ordered BiSbS1.5Te1.5, two-dimensional structure | SCAN+rVV10 | VBM depth below vacuum 5.18 eV
zircon-type YVO4 | WC | volume 13.2 Å³/atom; vs experiment: volume 13.28 Å³/atom (diffraction)
Sc6PdSi2 (P31m), neutral Pd-on-Sc antisite (4-fold site), 27-atom cell, from the pure elements | PET-OMAD-S (machine-learned potential) | formation energy -0.87 eV
Ta5Te2, two-dimensional structure | MS0 | work function 3.84 eV